Computed values

Formula  Symmetry  System  Functional  Computed band gap [eV]  lab value
Sc4RhIn  P4/mmm, #123  lattice parameters set to Hf4RhIn values  r2SCAN+D3(BJ)  0.00  -
WZnAl2  I4/mmm  -  PBEsol  0.00  -
Rh7In  Fm-3m, #225  -  r2SCAN+rVV10  0.00  -
Ti5Al2  C2/m  -  HISS  0.00  -
Ba2GeO4  I4/mmm, #139  -  RS-DDH  4.80  -
K2AlH5  P4/mmm, #123  -  HSE06  3.28  -
Ta4Nb4MnFe  Cmmm, #65  +0.8% strain applied along the [010] axis  HSE06  0.00  -
Ni3SnN  Pm-3m  -1.5% biaxial strain in the (111) plane  BLYP  0.00  -
W2CSi  Pmm2, #25  -  PBEsol  0.00  -
ScP  P6_3/mmc, #194  -  HSE06  0.00  ScP (Fm-3m): band gap = 1.1 eV
C2CdN2S2  P21/c  -  HSE06+D3(BJ)  4.18  -
thortveitite-type Lu2Si2O7  -  at 4 GPa  HSE06  6.60  Lu2Si2O7 (C2/m) at ambient pressure: optical gap = 7.15 eV (10 K, exciton peak in synchrotron VUV luminescence excitation)
Ba2Zn2O2SeTe  P3m1, #156  -  optB88-vdW  0.94  -
Ba2MgIn3  Cm, #8  +1.5% (001) biaxial strain, out-of-plane dimension fixed  r2SCAN+SOC  0.00  -
L12 Mn3Ge  Pm-3m  +2.4% uniaxial strain along [001], other dimensions held  LDA  0.00  unstrained Mn3Ge (phase not stated): band gap = 0 eV (a metal, no gap)
Hf2ZrRuN4  P4mm, #99  -  HISS  0.00  -